Simulation summary

| Compound | Symmetry | Case | Functional | Mean atomic volume [Å³ per atom] | experiment |
|---|---|---|---|---|---|
| orthorhombic MoFeNi₂ | Pmmm | biaxial ε_∥ = +1%, (001) plane | PBEsol | 12 | - |
| rhombohedral ordered Ge₁.₅Si₁.₅N₄ | R3 | - | PBEsol | 10 | - |
| trigonal Nb₂C | P-3m1 | - | PW91 | 14 | - |
| hexagonal MgS | P6₃mc | biaxial ε_∥ = +1.5%, (0001) plane | PET-MAD-S 1.6 (machine-learned potential) | 23 | unstrained MgS (Fm-3m): volume = 17.61 Å³/atom (diffraction) |